As measured, FeGe (P213) has a volume of 12.89 Å³/atom (diffraction). According to GGA-PBE, kagome iron germanide (non-spin-polarized) has an average volume per atom of 14.2 Å³/atom.

According to PET-OMAD-S (machine-learned potential), ordered Sc0.75Al0.25N (space group R-3m) (uniaxial [11-20] strain of +2%) has an average volume per atom of 10.5 Å³/atom.

According to CHGNet 0.3.0 (machine-learned potential), PdCoOSe (space group R3m) (-1.5% uniaxial strain along [0001]) has an average volume per atom of 14.8 Å³/atom.

At the PET-OMat-S (machine-learned potential) level, TaNbO5 (space group Pm) (uniaxial [001] strain of +2%) shows an average volume per atom of 14.3 Å³/atom.

In experiments on unstrained AuCd (Pm-3m), the volume is 18.30 Å³/atom (diffraction). According to PET-MAD-S 1.6 (machine-learned potential), beta-AuCd (biaxial ε_∥ = +1.6%, (001) plane) has an average volume per atom of 18.8 Å³/atom.

At the GFN1-xTB (tight binding) level, ordered Zr0.25Ti0.75O2 (space group P-4m2) (uniaxial [110] strain of +1.5%) shows an average volume per atom of 11.0 Å³/atom.

According to PBE+U, LiFeVO4 (space group Cmcm) has an average volume per atom of 11.5 Å³/atom.

According to GGA-PBE, In2AsSb (space group R-3m) (+2% biaxial strain in the (10-10) plane) has an average volume per atom of 26.9 Å³/atom.